Calculated properties

Formula, Symmetry, System, Theory, Remark, Result, experiment
triclinic Cu3Nb2O8 (copper niobium oxide), P-1, -, PBEsol+DMFT, not the ground state, largest screened d-shell local moment in the paramagnetic phase 0.925 μ_B; largest instantaneous d-shell magnetic moment 0.978 μ_B, -
TiSbSe4, -, "neutral missing selenium atom (next to 2 Sb and 1 Ti) in a sheet, 36-atom cell, from the pure elements", HSE, doubtful: it includes the strain energy of another functional's geometry, formation energy 0.19 eV, -
orthorhombic Al8P5Sb3, Amm2, "neutral missing antimony atom (site 1 of 2), 32-atom cell, from the pure elements", GGA-PBEsol, -, formation energy 2.78 eV, -
hexagonal YPd2Sn intermetallic, P63/mmc, -, r²SCAN, -, lattice parameter along the a axis 4.559 Å; lattice parameter c 8.950 Å; ρ_calc 8.666 g/cm3; mean NN distance 2.801 Å; smallest interatomic separation 2.738 Å, -
tetragonal CaCo2BP, I4mm, "(100)-oriented surface, 5.4 Å film", LDA, -, electron work function 4.25 eV, -
KCd2F5, Immm, -, HSE, -, formation energy per atom -2.44 eV/atom, -
orthorhombic Sc3RhGaAl2Sn2, Amm2, -, GGA-PBEsol, -, bulk elastic modulus 94 GPa, -
tetragonal Mg2Cd2ZnTe5 (magnesium cadmium zinc telluride), I-4m2, "neutral missing zinc atom, 50-atom cell", vdW-DF-C09, doubtful, cell spin magnetic moment 0.234 μ_B; maximum local spin moment 0.045 μ_B, -
Cd5HgO6, C2/m, "(010) surface, 15.0 Å film", GGA-PBEsol, -, electron work function 4.85 eV, -
Ga2SbBi, I-42d, -, v2-sregTM, -, electronic density of states near the Fermi level (within about 0.4 eV) 0.053 states/eV per atom, -
rhombohedral Hf2NbMo3 intermetallic, R-3m, "neutral missing niobium atom, 24-atom cell, from the pure elements", MACE-MPA-0 (machine-learned potential), -, formation energy 2.66 eV, -
rhombohedral Ba2AuO2I, R-3m, "(11-20)-oriented surface, 4.3 Å film", revTPSS, -, VBM depth below vacuum 3.58 eV, -
Ba3NiO4, R-3c, "Na substituting for Ba, 1 in 12", SCAN+rVV10, -, calculated maximum gap around the Fermi energy 0.673 eV; calculated gap between the highest occupied and lowest unoccupied levels 0.000 eV, -
Li6UO6, R-3m, "(10-11) surface, 15.5 Å film", HSE, -, VBM depth below vacuum 5.72 eV, -
orthorhombic Pb5Sn3S4Se4, Pmm2, -, r²SCAN, -, calculated maximum gap around the Fermi energy 0.324 eV; calculated gap between the highest occupied and lowest unoccupied levels 0.324 eV, -
tetragonal VRh2Ga intermetallic, I4/mmm, "(100)-oriented surface, 7.8 Å film", r2SCAN+D3(BJ)-ATM, -, surface energy 2.46 J m-2, -
stannite Cu2HgSnSe4, I-42m, "manganese on the copper site, 1 in 8", HSE, doubtful: it includes the strain energy of another functional's geometry, substitution energy -0.49 eV, -
trigonal Nb6FeSn2 intermetallic, P31m, "neutral tin-on-niobium antisite defect (14-fold site), 27-atom cell, from the pure elements", MACE-MPA-0 (machine-learned potential), -, formation energy 0.29 eV, -
4H-SnS2, P63mc, -, HSE06+D3(BJ), -, calculated maximum gap around the Fermi energy 2.019 eV; calculated gap between the highest occupied and lowest unoccupied levels 2.019 eV, "band gap 2.22 eV (4-layer polytype, optical absorption)"
tetragonal SrMg6In2 intermetallic, P4/mmm, -, r²SCAN, -, ρ_calc 3.325 g/cm3; mean NN distance 3.027 Å; lattice parameter along the a axis 4.674 Å; lattice parameter c 10.59 Å; mean In–neighbor distance (5 nearest neighbors) 2.891 Å, -
monoclinic Cs2IBr3, Cm, -, r²SCAN, -, G_VRH 2.84 GPa; polycrystalline Young's modulus (Hill) 7.70 GPa; VRH Poisson's ratio 0.357; longitudinal wave speed cL in a polycrystal 1.908 km s⁻¹; transverse sound velocity vt of the polycrystalline aggregate 0.899 km s⁻¹; θD from the mean sound velocity 81.85 K, -
rhombohedral SrCa2Zn9 intermetallic, R-3m, -, PET-OMat-S (machine-learned potential), -, formation energy per atom -0.25 eV/atom, -
rhombohedral Sn2Si6C7Ge, R3m, -, HSE, -, electronic density of states near the Fermi level (within about 0.4 eV) 0.078 states/eV per atom, -
BaRh2Zn, R3m, "(11-20) surface, 8.7 Å film", HSE, -, electronic density of states near the Fermi level (within about 0.2 eV) 0.555 states/eV per atom, -
Fe5Pt4Pd, P2/m, "Al substituting for Fe (next to 4 Fe, 2 Pd and 6 Pt), 1 in 20", r²SCAN, -, electronic density of states near the Fermi level (within about 0.4 eV) 0.555 states/eV per atom; electron spin polarization in an energy window around EF -54.58 %; cell spin magnetic moment 68.6 μ_B; maximum local spin moment 3.393 μ_B, -
Mn2IrRh2PtAlGa, I212121, -, HSE, -, net magnetic moment μ 1.18 Bohr magnetons per atom, -
tetragonal Ta2Co2Al intermetallic, P4/mbm, -, r²SCAN, -, mean atomic volume 14.2 Å³ per atom, -
monoclinic BiAlTe3 (bismuth aluminum telluride), P21/m, -, r²SCAN, -, calculated Eg^dir 0.445 eV, -
orthorhombic Cd3ZnSe2Te2, Amm2, "neutral missing selenium atom (next to 2 Cd and 2 Zn), 32-atom cell, from the pure elements", GGA-PBEsol, -, formation energy 2.86 eV, -
rhombohedral MgCo4Ga3 intermetallic, R-3m, "(11-20)-oriented surface, 4.0 Å film", GGA-PBEsol, -, surface energy 1.77 J m-2, -
Sr2ZnSb2, Cmc21, "(100) surface, 4.6 Å film", PET-MAD-S 1.6 (machine-learned potential), -, surface energy 0.67 J m-2, -
TiNbTa8Mo2, P-1, -, LDA, -, electronic density of states near the Fermi level (within about 0.4 eV) 1.133 states/eV per atom, -